Computed values

compound & symmetry & case & theory & remark & result & observed \\
\hline
beta-yttrium pyrosilicate & No. 12 & - & mBEEF & - & volume 13.1 Å³/atom & volume = 12.91 Å³/atom (100 K, diffraction) \\
titanium(IV) nitride (Ti$_3$N$_4$) & No. 166 & - & DFT-r2SCAN & - & volume 9.9 Å³/atom & - \\
cooperite (platinum(II) sulfide) & - & [110], [001] shear strain component = +2.25% & GFN1-xTB (tight binding) & doubtful: it relaxed to a cell whose proportions differ from the given one's by over 8% & lowest optical phonon at the zone centre (negative if imaginary) 75.83 cm⁻¹ & - \\
Li$_3$PTeSe$_3$ & No. 8 & - & DFT-HSE06 & - & density 3.527 g/cm³; mean distance to the nearest neighbour 2.367 Å; lattice constant a 8.585 Å; lattice constant b 8.552 Å; lattice constant c 6.749 Å; β of the conventional cell 127.7 ° & - \\
VTiGe$_2$Si$_2$ & No. 22 & - & DFT-HSE06 & - & volume 14.0 Å³/atom & - \\
V2Co3Al & P4/mmm & - & AM05 & - & magnetic moment 0.63 μB/atom & - \\
ordered Cd$_{0.75}$Zn$_{0.25}$Te & No. 156 & - & GLLB-SC & - & hole mass (harmonic mean over directions) 0.229 m_e & - \\
4Hb-tantalum disulfide & No. 194 & under biaxial strain of +1% in the (0001) plane & HSEsol & - & computed band gap 0.00 eV & - \\